With DFT-HSE06, we obtain for L10 NiPd (P4/mmm) an atomic volume of 13.5 Å³ per atom.

Calculations on Zr6PtCu (Pm-3) with r2SCAN+SOC yield an atomic volume of 20.1 Å³ per atom.

Calculations on YSc2InN4 (P-42m) with rSCAN yield an atomic volume of 15.5 Å³ per atom.

Calculations on Zr2Ti2Ru (R-3m) with DFT-r2SCAN yield an atomic volume of 18.5 Å³ per atom.

Calculations on ZnPt2In (Pmm2) with rMS-RPBEl yield an atomic volume of 16.0 Å³ per atom.

Calculations on BaSrCu3O5 (Amm2) (-1% biaxial strain in the (001) plane) with MACE-MPA-0 (machine-learned potential) yield an atomic volume of 14.4 Å³ per atom.

Calculations on Ag2Sn (Cmcm) with r2SCAN+rVV10 yield an atomic volume of 19.5 Å³ per atom.

With PET-OMat-S (machine-learned potential), we obtain for V5Al (Cmmm) (at 10 GPa) an atomic volume of 13.0 Å³ per atom.

With rVV10, we obtain for La2SeF2Cl2 (R-3m) (+2.4% uniaxial deformation along [1-100]) an atomic volume of 23.0 Å³ per atom.

Calculations on Ca2Al2S2Se3 (P-3m1) with DFT (LDA) yield an atomic volume of 23.7 Å³ per atom.

With DFT (LDA), we obtain for indium(II) telluride (R3m) (ε_biax = -1.5% in the (0001) plane) an atomic volume of 33.7 Å³ per atom. Measurements on unstrained InTe (Fm-3m) find a volume of 29.22 Å³/atom (diffraction).

Calculations on Al2Ga2N2PAs (Fmm2) with DFT-PBEsol yield an atomic volume of 15.5 Å³ per atom.